Simulation summary

Compound; Space group; Case; lab value; Functional; Result
Ag2SiP2; I-42d; -; -; hybrid DFT (HSE06); "theoretical least direct gap 0.70 eV; density 5.52 g/cm³; energy above competing phases -33 meV/atom"
Zr15N16; P-1; -; -; r2SCAN+rVV10; "shear modulus 159 GPa; Young's modulus 393 GPa"
Hf₄PdAu; P4/mmm; (001) surface; -; DFT (r2SCAN); surface energy 1.60 J/m²
Mg₃N₂; Ia3̄; -; band gap = 2.8 eV; HISS; "theoretical band gap by HISS 3.55 eV; theoretical excess of the least direct gap over the band gap by HISS 0.00 eV"
Bi₂GeO₅; Cmc2₁; -; Bi2GeO5 (orthorhombic, Cmc21): optical gap = 3.35 eV (powder, nanostructure, from absorption edge near 370 nm, nanosheet microflowers, UV-vis diffuse reflectance); hybrid DFT (HSE06); theoretical least direct gap 3.86 eV
SnNbO₄; Cm; -; -; G₀W₀@r2SCAN (with r2SCAN's spin-orbit coupling added); "theoretical least direct gap by G0W0 with spin-orbit coupling 2.77 eV; theoretical excess of the least direct gap over the band gap by G0W0 with spin-orbit coupling 0.38 eV"
Ti₈O₁₃; R3̄; -; -; r2SCAN+U; energy of a vacancy of O in a face 4.71 eV
TiW₇; P4/mmm; (113) surface; -; DFT (r2SCAN); surface energy 3.68 J/m²
CdIn2SiAs4; I-42m; C on As's site; -; the study of a defect (r2SCAN+rVV10, against HSE06's band edges); defect's formation energy in mid-gap, under the growth that favours it 2.78 eV
FeTiTaO₆; P4₂nm; -; -; a search for hops corrected in HSE06 (with a learned potential, which alone relaxed some or all structures); migration barrier for interstitial H in all three directions, by HSE06 1.033 eV
2H delafossite CuGaO₂; -; -; CuGaO2 (R-3m): volume = 11.32 Å³/atom (diffraction); DFT (r2SCAN); volume 10.9 Å³ per atom
Na₂SnSe₃; P2₁/c; -; -; r2SCAN+rVV10; volume 27.3 Å³ per atom
Ca₅Cu₂N₄; P4/ncc; -; -; DFT (r2SCAN); "density 3.26 g/cm³; energy above competing phases -6 meV/atom; cohesive energy 4.19 eV/atom"
MoSBr; F4̄3m; -; -; r2SCAN+rVV10; bulk modulus 64 GPa
HfVGe; I4/mmm; (114) surface; -; DFT-PBEsol; surface energy 2.33 J/m²
KCaAsTe₃; P2₁/c; -; -; r2SCAN+rVV10; formation energy -0.93 eV per atom
AgGa5Se8; Amm2; -; -; r2SCAN+rVV10; bulk modulus 46 GPa
Ta₂CrRu; Fm3̄m; -; -; DFT (r2SCAN); net magnetic moment 0.00 μB per atom
ScB12; Fm-3m; -; -; DFT (r2SCAN); bulk modulus 224 GPa
Bi₂Sn₂S₅; P3̄m1; -; -; G₀W₀@r2SCAN (with r2SCAN's spin-orbit coupling added); "theoretical least direct gap by G0W0 with spin-orbit coupling 0.65 eV; theoretical excess of the least direct gap over the band gap by G0W0 with spin-orbit coupling 0.23 eV"
Ca₂ZrTiGe₂O₁₀; P1̄; -; -; r2SCAN+rVV10; net magnetic moment 0.00 μB per atom
Cu₂ZnSnSe₂S₂; Fmm2; (001) surface; -; r2SCAN+rVV10; surface energy 0.52 J/m²
tungstenite (WS₂); P6₃/mmc; -; formation enthalpy = -259.4 kJ/mol (thermochemical tables); r2SCAN+D4; formation energy -0.92 eV per atom
MoZn7; Fm-3m; -; -; revTPSS; formation energy -0.02 eV per atom